{"compound": "triclinic ordered Ga1.5Al0.5O3", "space_group": "P-1, #2", "method": "DD-RSH-CAM with spin-orbit coupling", "calculated band gap [eV]": 6.29, "experiment": "Ga1.5Al0.5O3 (alloy, monoclinic beta, C2/m): band gap = 5.15 eV (film, XPS energy loss onset)"}
{"compound": "rhombohedral Ca2O8P2Sr", "space_group": "R-3, #148", "method": "hybrid DFT (HSE06)", "calculated band gap [eV]": 7.57}
{"compound": "orthorhombic AlCsO4Ti", "space_group": "Imm2, #44", "method": "hybrid DFT (HSE06)", "calculated band gap [eV]": 5.80}
{"compound": "tetragonal NdOCl (neodymium oxide chloride)", "space_group": "P4/nmm, #129", "method": "hybrid DFT (HSE06)", "remark": "4f levels left out", "calculated band gap [eV]": 6.06, "experiment": "NdOCl (P4/nmm): band gap = 4.57 eV (nanostructure)"}
{"compound": "rhombohedral Bi6IrO12", "space_group": "R-3, #148", "method": "DFT (r2SCAN)", "calculated band gap [eV]": 0.63}
{"compound": "CdSiAsP", "space_group": "I212121", "method": "HSE06 with spin-orbit coupling", "calculated band gap [eV]": 1.80}
{"compound": "tetragonal LaOI (lanthanum oxide iodide)", "space_group": "P4/nmm, #129", "method": "HSE06+D3", "calculated band gap [eV]": 4.41, "experiment": "optical gap = 4.82 eV (powder, diffuse reflectance edge)"}
{"compound": "tetragonal MgIn2Te4 (magnesium indium telluride)", "space_group": "I-4, #82", "method": "hybrid DFT (HSE06)", "calculated band gap [eV]": 2.03}
{"compound": "tetragonal CuRhS4Sn", "space_group": "P4_122, #91", "method": "hybrid DFT (HSE06)", "calculated band gap [eV]": 2.01}
{"compound": "CuCdAlTe3", "space_group": "Cm", "method": "DD-RSH-CAM with spin-orbit coupling", "calculated band gap [eV]": 1.67}
{"compound": "trigonal IrO6Sc2", "space_group": "P321, #150", "method": "DFT (r2SCAN)", "calculated band gap [eV]": 0.85}
{"compound": "Mg2HgS3", "space_group": "Fdd2", "method": "G0W0 with spin-orbit coupling", "calculated band gap [eV]": 3.29}
{"compound": "orthorhombic Cs2Pd3Se4", "space_group": "Fmmm, #69", "method": "hybrid DFT (HSE06)", "calculated band gap [eV]": 1.81}
{"compound": "monoclinic Se2SnY3", "space_group": "C2/c, #15", "method": "DFT (r2SCAN)", "calculated band gap [eV]": 0.00}
{"compound": "rhombohedral Bi2CaTe4", "space_group": "R-3m, #166", "method": "vdW-DF-cx", "calculated band gap [eV]": 0.61}
{"compound": "tetragonal Al2Cd5Te8", "space_group": "I-4m2, #119", "method": "hybrid DFT (HSE06)", "calculated band gap [eV]": 1.98}
{"compound": "monoclinic Hf3O12Sn4Ti", "space_group": "Pm, #6", "method": "r2SCANh", "calculated band gap [eV]": 3.32}
{"compound": "monoclinic FO3SeTm", "space_group": "P2_1/c, #14", "method": "hybrid DFT (HSE06)", "remark": "4f levels left out", "calculated band gap [eV]": 5.83}
{"compound": "beta-dialuminium titanium pentaoxide", "method": "PBE0", "calculated band gap [eV]": 5.61}
{"compound": "cubic BaO3Ta", "space_group": "Pm-3m, #221", "method": "r2SCANh", "calculated band gap [eV]": 0.00}
{"compound": "AgCd2GaTe4", "space_group": "I-42m", "method": "G0W0 with spin-orbit coupling", "calculated band gap [eV]": 1.43}
{"compound": "Al2Te4O11", "space_group": "Pc", "method": "hybrid DFT (HSE06)", "calculated band gap [eV]": 4.08}
{"compound": "tetragonal AsBeLi", "space_group": "P4/nmm, #129", "method": "an optimally tuned hybrid with spin-orbit coupling", "calculated band gap [eV]": 1.70}
{"compound": "tetragonal S5Sn4", "space_group": "I4/m, #87", "method": "hybrid DFT (HSE06)", "calculated band gap [eV]": 0.00}